First-principles data

Cu2AgVTe4 in P-42m by DFT-PBEsol -> calculated band-gap energy 0.43 eV
As2S5 in Fdd2 by hybrid DFT (HSE06) -> calculated band-gap energy 3.03 eV [expt.: As2S5 (amorphous): optical gap 2.2 eV (optical absorption edge)]
AlB4N5 in Imm2 by hybrid DFT (HSE06) -> calculated band-gap energy 4.69 eV
CdScCsBr6 in P312 by DD-r2SCANH -> calculated band-gap energy 6.00 eV
Al3InPAs3 in Pmm2, at a pressure of 4 GPa by evGW@r2SCAN -> calculated band-gap energy 2.05 eV
B2 RbI by hybrid DFT (HSE06) -> calculated band-gap energy 4.50 eV [expt.: RbI (rocksalt, Fm-3m): band gap 6.1 eV]
CsYW2O8 in P-3m1 by PBE0 -> calculated band-gap energy 6.96 eV
Al5AsSb4 in R3m by DFT (r2SCAN) -> calculated band-gap energy 0.83 eV
La2Se2S in R-3m by DSH -> calculated band-gap energy 3.19 eV
Y3Zn2CdIn6 in C2/m by DFT-PBEsol -> calculated band-gap energy 0.00 eV
ZnY2BaSe5 in I4/mcm, keeping the BaLa2ZnSe5 lattice by TASK -> calculated band-gap energy 1.70 eV
GeO in P213 by SCAN0 -> calculated band-gap energy 4.55 eV
In3Rh2 in P-3m1, at a pressure of 4 GPa by hybrid DFT (HSE06) -> calculated band-gap energy 0.00 eV
SrMgInZn in R3m, on the lattice of SrMgAgZn by DFT-PBEsol -> calculated band-gap energy 0.00 eV
CdI2-type GeI2 in P-3m1, biaxially strained by +0.75% in the (0001) plane by HISS -> calculated band-gap energy 2.84 eV [expt.: unstrained GeI2 (P-3m1): band gap 2.59 eV (optical measurement)]
HgO in P3_221 by N12-SX -> calculated band-gap energy 2.73 eV [expt.: HgO (montroydite, Pnma): band gap 1.9 eV]
Ti3O in R-3c, on the lattice of Zr3O by HISS -> calculated band-gap energy 0.00 eV
Bi4Te4SeS in P2/m by r2SCAN+rVV10 -> calculated band-gap energy 0.55 eV
RhMoP in P-62m by revTPSS -> calculated band-gap energy 0.00 eV
Au2Nb in P6/mmm by PBEsol+SOC -> calculated band-gap energy 0.00 eV
Cu2Al7 in P-31m, on the lattice of Ag2Al7 by HISS -> calculated band-gap energy 0.00 eV
SrIrSi in P4/nmm by HSE12s -> calculated band-gap energy 0.00 eV
VAsO5 in P4/nmm by HSE06+D3 -> calculated band-gap energy 3.44 eV
Mg5S2SeTe2 in R3m by PBE0 -> calculated band-gap energy 3.04 eV
InAl3P3As in P3m1, on the lattice of InGa3P3As by hybrid DFT (HSE06) -> calculated band-gap energy 2.11 eV
InLiSSe in I2_12_12_1, [100] axis strained uniaxially by +3% by hybrid DFT (HSE06) -> calculated band-gap energy 2.87 eV
LaRbS2 in R3m by DFT (r2SCAN) -> calculated band-gap energy 3.16 eV [expt.: LaRbS2 (R-3m): optical gap 3.84 eV (at room temperature, from photoluminescence excitation spectra, on an Eu-doped single crystal)]
NbLuO4 in Pban by BLYP+U -> calculated band-gap energy 3.59 eV
Mg2Ge2PBi3 in C2, +4.5% shear strain between [001] and [010] by DFT (LDA) (remark: doubtful: the gap is so narrow that the bands may be crossed or inverted) -> calculated band-gap energy 0.03 eV
SrZnOS in P63mc by MS0 -> calculated band-gap energy 3.14 eV
SiC in P42/mnm, -3% uniaxial strain along [100] by evGW@r2SCAN -> calculated band-gap energy 3.19 eV [expt.: unstrained SiC (6H, P63mc): band gap 3.0 eV (300 K)]
BeRbCl3 in Cmc2_1, [001] axis strained uniaxially by +0.8% by HISS -> calculated band-gap energy 7.38 eV